Simulation summary

Crystal, Space group, Case, Theory, Remark, Result, experimental value
ZnCdTe2, P3m1, -, HSEsol, -, theoretical lowest direct bandgap 0.243 eV, -
AgY2AsTe2, I-4m2, -, r2SCAN, without LO-TO splitting, highest optical phonon frequency at Γ 198 cm-1, -
Ba2Zn4AlGaCd2, Amm2, -, AM05, -, average DOS within approximately ±0.2 eV of the Fermi level 0.489 states/eV per atom, -
LaCoNiP2, I-4m2, -, PET-OMat-S (machine-learned potential), -, C44 44.48 GPa; polycrystalline Poisson's ratio ν (Hill average) 0.331; polycrystalline P-wave velocity 5.004 km s⁻¹; S-wave velocity of the polycrystalline material 2.514 km s⁻¹; Debye characteristic temperature from elastic data 332.4 K, -
MoB3, R-3m, -, PBEsol+DMFT, -, highest long-lived on-site d-electron moment in the paramagnetic (PM) phase 0.000 μB; maximum instantaneous local moment of a d shell 1.714 μB; QP mass enhancement 1.044, -
MgZnO2, P4/mmm, -, SCAN+rVV10, -, average volume per atom 9.4 Å^3/atom, -
BeCd3S4, P-43m, (001) in-plane biaxial strain of -0.5%, MACE-MPA-0+D3(BJ) (machine-learned potential), -, average volume per atom 21.7 Å^3/atom, -
LaIrAl6, P4/mmm, -, PBEsol, -, C33 158.2 GPa; C44 54.79 GPa; polycrystalline Poisson's ratio ν (Hill average) 0.268; polycrystalline P-wave velocity 5.586 km s⁻¹; S-wave velocity of the polycrystalline material 3.145 km s⁻¹; Debye characteristic temperature from elastic data 389.5 K, -
hexagonal Mn3Ge, P63/mmc, (0001) in-plane biaxial strain of +1.6%, LDA+SOC, -, magnetic moment per atom 1.98 μB per atom, "unstrained Mn3Ge (D0_22, I4/mmm): saturation moment per atom 0.23 μB (298 K, composition Mn3.4Ge)"
VSe4, P4/mcc, -, PBEsol, -, average volume per atom 20.4 Å^3/atom, -
KMgSb, P4/nmm, -, LDA, -, theoretical lowest direct bandgap 1.297 eV, -
WO2, Fm-3m, -, r2SCAN, -, average DOS within approximately ±0.4 eV of the Fermi level 1.290 states/eV per atom, -
LuHfTaO6, P42nm, -, PBEsol, without LO-TO splitting, highest optical phonon frequency at Γ 814 cm-1, -
LaAl2Si2, P-3m1, (0001) in-plane biaxial strain of +2%, PBEsol+SOC, -, average DOS within approximately ±0.2 eV of the Fermi level 0.387 states/eV per atom, -
CsBaSbBr6, P312, -, PBEsol, -, heat of formation -1.55 eV atom⁻¹, -
Y2ScAu3O6, C2/m, -, r2SCAN+D3(BJ), doubtful: it includes the strain energy of another functional's geometry, heat of formation -2.45 eV atom⁻¹, -
orthorhombic KNbO3, -, shear strain of +1.12% between the [001] and [100] directions, r2SCAN, without LO-TO splitting, highest optical phonon frequency at Γ 605 cm-1, "unstrained KNbO3 (orthorhombic perovskite, Amm2): highest zone-centre phonon 600 cm⁻¹ (ceramic, 300 K, Raman)"
Y2HfZrN2O4, C2, -, r2SCAN, -, lowest zone-center optical phonon frequency (negative if imaginary) 53.43 cm-1; mean high-frequency relative permittivity 5.502; polarization-averaged long-wavelength refractive index 2.346, -
TaOs2In, Fm-3m, -, r2SCAN, -, ρ 17.36 g cm⁻³; average nearest-neighbor distance 2.759 Å; length of lattice vector a 6.371 Å; average nearest-neighbor distance at the 8-coordinate Os site 2.759 Å, -
RbTlPdF3Br, Pm, +2% biaxial strain in the (001) plane, vdW-DF, -, average volume per atom 25.5 Å^3/atom, -
Co2Al2Si, P-3m1, -, r2SCAN+rVV10, -, theoretical energy band gap 0.00 eV, -
La3LuAu4O4, I4mm, -, r2SCAN, -, average volume per atom 19.7 Å^3/atom, -
HfTi2V6Mn3, Immm, -, PET-OMat-S (machine-learned potential), -, Hill-averaged shear modulus GH 61.50 GPa; Young's modulus (Voigt–Reuss–Hill average) 164.9 GPa; highest Γ-point phonon frequency of the simulation cell 306.6 cm-1; ΔE_mix vs. Immm TiV2Mn and Immm HfV2Mn 3.502 meV atom⁻¹; polycrystalline Poisson's ratio ν (Hill average) 0.340; polycrystalline P-wave velocity 5.840 km s⁻¹, -
TiFeIrZn, F-43m, -, RPA@PBEsol, doubtful: it includes the strain energy of another functional's geometry, heat of formation -0.43 eV atom⁻¹, -